As measured, C25H20BrNO3 (P1) at ambient pressure has a volume of 10.47 Å³/atom (123 K, diffraction). rVV10 gives C25H20BrNO3 (space group P1, #1) (at 1.5 GPa) a volume per atom of 9 Å^3/atom.
PBEsol predicts that SrCuTe2 (space group Cmcm, #63) has a volume per atom of 31 Å^3/atom.
MS-B86bl gives MoCo5Si4 (space group P4/mmm, #123) (remark: doubtful) a volume per atom of 11 Å^3/atom.
PBEsol gives BaCuSO (space group Pmmm) (-0.75% uniaxial strain along [001]) a volume per atom of 20 Å^3/atom.